Calculated properties

According to r2SCAN+rVV10, tetragonal lanthanum silver oxysulfide (LaAgOS) (P4/nmm) has a V/N of 18.5 Å³ per atom. Experimentally, it has a volume of 18.53 Å³/atom (diffraction).